DFT results

HSE06 hybrid DFT run on cubic germanium(IV) oxide (Pa-3, No. 205) finished: calculated direct band gap = 3.06 eV; vs observed: GeO2 (rutile, P42/mnm): band gap = 4.68 eV (10 K, optical absorption)
vdW-DF3-opt2 run on monoclinic Hg2HPO4 (C2, No. 5) finished: calculated direct band gap = 1.54 eV
HSE06 hybrid DFT run on cubic K6Au2SiO4 (F-43m, No. 216) finished: calculated direct band gap = 2.62 eV
HSE06 hybrid DFT run on rhombohedral PbBi2Po2Te2 (R-3m, No. 166) finished: calculated direct band gap = 0.60 eV
HSE06 hybrid DFT run on Cs2HgS2 (I4/mmm) finished: calculated direct band gap = 3.11 eV
r2SCAN meta-GGA run on Rb2HgO2 (I4/mmm) finished: calculated direct band gap = 2.55 eV
HSE06 hybrid DFT run on hexagonal BaAgP3O9 (P-6c2, No. 188) finished: calculated direct band gap = 4.92 eV
HSE06 hybrid DFT run on trigonal Ca2SnS3 (P-3m1, No. 164) finished: calculated direct band gap = 2.25 eV, calculated Eg^SOC = 2.21 eV, theoretical density = 3.42 g/cm³, energy relative to competing phases = 61 meV atom⁻¹
r2SCAN+rVV10 run on trigonal CaMg2Sb2 (P-3m1, No. 164) finished: calculated direct band gap = 1.99 eV
HSE06 hybrid DFT run on rhombohedral magnesium metagermanate (R-3c, No. 167) finished: calculated direct band gap = 4.83 eV, theoretical density = 5.13 g/cm³, energy relative to competing phases = 158 meV atom⁻¹; vs observed: MgGeO3 (Pbca): optical gap = 5.68 eV (polycrystal, 295 K, diffuse reflectance); MgGeO3 (ilmenite, R-3): density = 4.97 g/cm³
HSE06 hybrid DFT run on pyrite-type magnesium difluoride finished: calculated direct band gap = 9.39 eV; vs observed: MgF2 (P42/mnm): band gap = 12.2 eV
HSE06 hybrid DFT run on NaCl-type potassium iodide finished: calculated direct band gap = 5.03 eV, calculated Eg^SOC = 4.69 eV; vs observed: band gap = 6.34 eV (rock salt, mostly low-temperature values), band gap = 6.0 eV (rocksalt)